First-principles data

crystal  space group  case  theory  remark  calculated VBM–CBM gap [eV]  observed
Sc2InBN4  Cmmm  -  HSE06  doubtful: the step to a band edge, which was taken from another method's bands, may not hold here  0.57  -
ordered W0.25Mo0.75N  P3m1, No. 156  ordered P3m1 structure with 12% unlike-atom pairs  PBE  -  0.00  -
As2 B3 Ga1 N2  Pmm2, No. 25  constrained to the GaB3N2P2 lattice  HSE03  -  0.52  -
ordered Ga0.25In0.75N  P-43m, No. 215  -  r2SCANh  -  0.78  -
Ge1 Si1 V1  F222, No. 22  +0.8% biaxial strain parallel to (010)  PBE  -  0.00  -
ordered Zr0.5Ti0.5O2  P-4m2, No. 115  -  GW (G₀W₀@PBE)  -  3.82  Zr0.5Ti0.5O2 (alloy, Pbcn): band gap 3.65 eV (diffuse reflectance at room temperature)
CrTaS4  Cmmm  +0.75% uniaxial strain along [010]  PBE  -  0.00  -
ordered AlP0.25As0.75  Pmm2, No. 25  (001) plane strained biaxially by +3%, remaining dimensions unchanged  LAK  -  2.10  -
A-type Y2O3  P-3m1, No. 164  -0.5% biaxial strain parallel to (0001)  rSCAN  -  4.67  unstrained Y2O3 (Ia-3): band gap 5.6 eV (approximate value)
WMoS3Se  P3m1  -1% biaxial strain in the (0001) plane  GW (G₀W₀@PBEsol)  -  1.13  -
chalcopyrite AgInS2  I-42d, No. 122  -1% biaxial strain parallel to (110)  HSE06@PBE  -  1.44  unstrained AgInS2 (I-42d): band gap 1.87 eV (300 K)
S2 Se2 Sn1 Zr1  -  2D sheet  HSE06  doubtful: so small a gap may close between the k-points  0.05  -
Ti4S6TeSe  Pm  -  LDA  -  0.00  -
ordered MoSe0.5Te1.5  P3m1, No. 156  external pressure of 4 GPa  GW (G₀W₀@PBE)  doubtful  0.80  -
Al1 Nb1 O4  P-4m2, No. 115  constrained to the ScNbO4 lattice  HSE06  -  3.00  -
Zn2SiO4 phase II  -  -  PBE  -  2.64  Zn2SiO4 (willemite, R-3): band gap 5.4 eV
CaPbHfTiO6  Pm  -  WC  doubtful: the cell's symmetry or starting geometry may have kept it from a lower structure  2.67  -
Al1 B2 P3  Cmcm, No. 63  -  HSE06@PBE  -  0.99  -
C1 Hf1 N2 Zr2  P3m1, No. 156  -  HSE06  -  0.00  -
ordered Mg0.75Zn0.25S  Cm, No. 8  -  r2SCAN  -  3.39  -
Hf1 S4 V1  R-3m, No. 166  -  PBE  -  0.00  -
ordered Ge0.75Si0.25  P3m1, No. 156  -0.75% biaxial strain parallel to (0001)  PBE  -  0.00  -
Al6 Mo1 O12  R-3, No. 148  shear strain of +1.12% between the [11-20] and [1-100] directions  HSE06  -  3.68  -
MgSnO2  P4mm  -  LDA  -  1.31  -
Ge3Hf3N8  P-6  -3% biaxial strain in the (0001) plane, other dimensions held  r2SCAN  -  1.91  -
Ag2PtSn  F-43m  -  optB88-vdW  -  0.00  -
Co1 Mn1 Ni1 Pt1  Pmmm, No. 47  +1.5% biaxial strain parallel to (001)  LDA  -  0.00  -
Mn2 N1 Ni2  Cmmm, No. 65  external pressure of 3 GPa  optB88-vdW  -  0.00  -
Al1 Ba1 H1 Si1  P3m1, No. 156  +3% biaxial strain parallel to (10-10)  PBEsol+D3(BJ)  -  0.40  -
SnSi5C6  P3m1  -4.5% uniaxial strain along [0001], other dimensions held  HSEsol  -  1.48  -
ordered CaZr0.5Ti0.5O3  P4/mmm, No. 123  -  GW (G₀W₀@PBE)  -  4.09  -
Hf1 La2 O6 Pb1  R-3, No. 148  -  PBEsol  -  2.49  -